1. NiAs-type barium monoxide, (0001) biaxial strain, ε∥ = +1%, ε⊥ = 0: PBE frequency of the lowest Γ-point optical mode (negative values denote imaginary frequencies) 71.01 cm^-1, mean clamped-ion dielectric constant 4.468, static refractive index n(0) averaged over directions 2.114, birefringence Δn (ne − no) 0.051 [experimental value: unstrained BaO (Fm-3m): electronic permittivity = 4 (square of refractive index); unstrained BaO (rock-salt, Fm-3m): refractive index = 1.98 (at 589 nm)]
2. CuCdSn₂O₆ (R3, No. 146): PBEsol mean atomic volume 12.1 Å³ per atom
3. PbNbO₃ (I4/m, No. 87): PBEsol mean atomic volume 15.3 Å³ per atom
4. HT-clinoenstatite magnesium metasilicate, uniaxial [010] strain of +1%: PBEsol calculated minimum direct band gap 4.717 eV [experimental value: unstrained MgSiO3 (enstatite, Pbca): band gap = 8.8 eV (300 K, normal-incidence specular reflectance)]
5. MoCrSb₄ (P2/m, No. 10), (001) biaxial strain, ε∥ = -1.5%, ε⊥ = 0: PBEsol average nearest-neighbor distance 2.657 angstrom, distance from chromium to the closest atom in its first coordination shell 2.644 angstrom, first-shell Cr bond distance (max.) 2.665 angstrom
6. AlB₅P₆ (Cm, No. 8): PBE effective mass of electrons 0.32 m₀
7. BN, sheet, -1.5% biaxial strain in its plane: MACE-MPA-0 (machine-learned potential) strain energy per atom 10.43 meV/atom, mean in-plane stress (σxx + σyy)/2 (negative in compression) -4.232 N/m
8. cubic perovskite BTO, biaxially strained by +2% in the (001) plane: PBE (remark: doubtful) harmonic mean of the directional hole effective masses 1.200 m₀
9. Th2Sb2SeS (P21/m), at 3 GPa: r2SCAN+rVV10 D(E) averaged from about 0.4 eV below to about 0.4 eV above EF 0.500 states/eV per atom
10. rutile hafnia: PBE effective mass of electrons 0.75 m₀
11. Er₃Mn₄Si₄ (Immm, No. 71): PBE (remark: 4f levels left out) calculated band gap on the k-point mesh, which may exceed the true gap (0 if below 0.1 eV) 0.00 eV
12. fcc elemental silver: LDA D(E) averaged from about 0.2 eV below to about 0.2 eV above EF 0.256 states/eV per atom, average Fermi velocity 14.36 10⁵ m/s, arithmetic mean of the Voigt and Reuss shear moduli 37.69 GPa, Young's modulus E in the Hill approximation 103.7 GPa, single-crystal elastic constant C11 165.9 GPa, single-crystal elastic constant C12 126.0 GPa [experimental value: shear modulus = 29 GPa (fcc), Young's modulus = 75 GPa (293 K), C11 = 122 GPa (cubic, single crystal, 298 K, adiabatic), C12 = 93.4 GPa (single crystal, 293 K)]
13. SnSi₃C₂Ge₂ (P3m1, No. 156): GFN1-xTB (tight binding) elastic-constant Debye temperature TD 380.6 K
14. Pt₂SbAs (P6̄m2, No. 187), biaxially strained by +1% in the (0001) plane: r2SCAN average Fermi velocity 7.401 10⁵ m/s
15. K₂PdC₂ (P3̄m1, No. 164), biaxially strained by -1.5% in the (101̄0) plane: PBE mean atomic volume 24.4 Å³ per atom
16. InS (indium monosulfide) (P6₃/mmc, No. 194): LDA (VWN) calculated bandgap energy 0.54 eV [experimental value: InS (Pnnm): band gap = 1.9 eV (single crystal, 300 K, optical measurements)]
17. CoAgSi₂ (Pmn2₁, No. 31): PET-OMat-S (machine-learned potential) ΔEf 0.02 eV atom⁻¹
18. Mg₃N₂O₈ (P2₁/c, No. 14): PBE distance from magnesium to the closest atom in its first coordination shell 2.000 angstrom, first-shell Mg bond distance (max.) 2.167 angstrom
19. AuCuCd₂Si₂ (F222, No. 22): PBEsol density ρ 8.774 g/cm³, average nearest-neighbor distance 2.652 angstrom, cell length a 5.291 angstrom, unit-cell parameter b 8.180 angstrom, unit cell dimension c 9.471 angstrom, average distance from the Cd site to its 13 nearest neighbors 2.993 angstrom
20. CoCuAl₅ (Cm, No. 8), (010) biaxial strain, ε∥ = +1%, ε⊥ = 0: PET-OMat-S (machine-learned potential) strain energy per atom 1.841 meV/atom, ⟨σ∥⟩ (tension positive) 1.980 GPa
21. WPtP2F2 (P3m1), at 1.5 GPa: PBE (remark: doubtful) D(E) averaged from about 0.2 eV below to about 0.2 eV above EF 0.304 states/eV per atom
22. Sn₃SiGe₄ (P3m1, No. 156), biaxially strained by -1% in the (112̄0) plane: GFN1-xTB (tight binding) frequency of the lowest Γ-point optical mode (negative values denote imaginary frequencies) 17.22 cm^-1
23. AuAlCl4 (C2/m), at 3 GPa: GLLB-SC effective mass of electrons 0.53 m₀
24. SnNb₂Se₆, sheet: PBEsol work function φ 5.19 eV
25. anti-rutile dititanium nitride, biaxially strained by +1% in the (001) plane: PET-OMat-S (machine-learned potential) mean atomic volume 12.6 Å³ per atom [experimental value: unstrained Ti2N (P42/mnm): volume = 12.37 Å³/atom (diffraction)]
26. Se₃Cl₂ (P2₁/c, No. 14): HSE06@PBE calculated minimum direct band gap 2.399 eV
27. CdAl₂Se₄ (cadmium aluminum selenide) (Fd3̄m, No. 227), lattice fixed to that of CdCr₂Se₄: PET-OMat-S (machine-learned potential) aggregate compressional wave velocity VP 4.624 km s⁻¹, isotropic aggregate VS 2.327 km s⁻¹, elastic-constant Debye temperature TD 273.5 K
28. V2O5 (I4/mmm): PBEsol mean atomic volume 15.2 Å³ per atom [experimental value: V2O5 (Pmmn): volume = 12.80 Å³/atom (292 K, diffraction)]
29. Li8TiO6 (R-3): r2SCAN (remark: doubtful) effective mass of electrons 4.22 m₀
30. Si5GeN8 (Pm), +3% biaxial strain in the (001) plane, other dimensions held: GFN1-xTB (tight binding) effective mass of electrons 0.97 m₀
31. ZrTiNi2Si4 (Pm), +4.5% biaxial strain in the (010) plane, other dimensions held: PET-OMat-S (machine-learned potential) strain energy per atom 46.41 meV/atom, ⟨σ∥⟩ (tension positive) 10.52 GPa
32. Zr₃Si₃N₈ (P6̄, No. 174): vdW-DF2 (remark: doubtful) harmonic mean of the directional hole effective masses 3.295 m₀